| Crystal | Space group | System | Functional | Result | experiment |
|---|---|---|---|---|---|
| TaZn₂Al₅ | C2/m | - | r²SCAN | lattice constant a 5.553 Å; lattice constant b 5.429 Å; lattice constant c 8.591 Å | - |
| Ta2AlC | Cmcm | - | r²SCAN | lattice constant a 3.079 Å; lattice constant b 5.325 Å; lattice constant c 13.93 Å; density 11.66 g/cm³; mean distance to the nearest neighbour 2.341 Å; mean distance from Ta to its 3 nearest neighbours 2.176 Å | Ta2AlC (P63/mmc): density 11.46 g/cm³ |
| zinc-blende HgSe | - | point defect Ir(Hg), site fraction 1/16 | r²SCAN | lattice constant a 6.155 Å; mean distance from the doped site to its 4 nearest neighbours 2.413 Å; change in volume per atom -1.351 % | - |
| Sr₂Ni₄Ga₃Sn | C222 | point defect Cu(Ni) (site 2 of 3), site fraction 1/12 | r²SCAN | lattice constant a 6.091 Å; lattice constant b 6.156 Å; lattice constant c 9.836 Å; mean distance from the doped site to its 4 nearest neighbours 2.473 Å; change in volume per atom 0.567 % | - |
| ScBi₃Sb₂Te₉ | P3m1 | point defect Pb(Bi) (site 3 of 3), site fraction 1/9 | r2SCAN+D3(BJ) | lattice constant a 4.294 Å; lattice constant c 31.21 Å; mean distance from the doped site to its 6 nearest neighbours 3.227 Å; change in volume per atom -0.601 % | - |
| MgY₂HfO₆ | R3 | - | HSE | lattice constant a 5.538 Å; lattice constant c 14.36 Å | - |
| Cs2GeP2 | Ibam | - | r²SCAN | lattice constant a 7.539 Å; lattice constant b 14.37 Å; lattice constant c 6.402 Å | - |
| ZnSiO₃ | Ibam | point defect Ga(Si), site fraction 1/8 | HSE | lattice constant a 9.269 Å; lattice constant b 11.12 Å; lattice constant c 5.499 Å; mean distance from the doped site to its 4 nearest neighbours 1.810 Å; change in volume per atom 1.147 % | - |
| SrCa8Bi6 | R-3 | - | GGA-PBEsol | lattice constant a 9.155 Å; lattice constant c 21.50 Å; density 5.306 g/cm³; mean distance to the nearest neighbour 3.186 Å; shortest distance between two atoms 3.127 Å | - |
| Hf₄AuC₂S | P6̄m2 | point defect B(C), site fraction 1/8 | r²SCAN | lattice constant a 3.348 Å; lattice constant c 12.98 Å; mean distance from the doped site to its 6 nearest neighbours 2.324 Å; change in volume per atom 0.715 % | - |
| Nb₃Mo₁₃ | Amm2 | point defect Mn(Mo) (site 6 of 7), site fraction 1/26 | r²SCAN | lattice constant a 8.948 Å; lattice constant b 6.347 Å; lattice constant c 8.950 Å; mean distance from the doped site to its 8 nearest neighbours 2.714 Å; change in volume per atom -0.866 % | - |
| Ir3Cu | C2/m | - | r²SCAN | lattice constant a 8.833 Å; lattice constant b 2.711 Å; lattice constant c 4.637 Å | - |
| Hg2ZnSTe2 | I-4m2 | Cl substituting for S, 1 in 5 | r²SCAN | lattice constant a 4.432 Å; lattice constant c 18.69 Å; mean distance from the doped site to its 4 nearest neighbours 2.992 Å; change in volume per atom 2.471 % | - |
| cubic Cs₂HfBr₆ | - | - | HSE | lattice constant a 11.14 Å; density 4.436 g/cm³; mean distance to the nearest neighbour 2.912 Å; shortest distance between two atoms 2.617 Å | a = 10.91 Å (K2PtCl6 type) |
| fergusonite LuNbO₄ | - | - | GGA-PBEsol | lattice constant a 6.943 Å; lattice constant b 10.79 Å; lattice constant c 5.028 Å; density 7.834 g/cm³; mean distance to the nearest neighbour 1.946 Å; β of the conventional cell 131.6 ° | a = 6.981, b = 10.827, c = 5.041 Å (single crystal, single-crystal X-ray diffraction, on the paper's own axes) |
| orthorhombic CaSnO₃ | - | point defect P(O) (next to 2 Ca and 2 Sn), site fraction 1/24 | HSE | lattice constant a 5.683 Å; lattice constant b 8.082 Å; lattice constant c 5.577 Å; mean distance from the doped site to its 4 nearest neighbours 2.546 Å; change in volume per atom 3.865 % | - |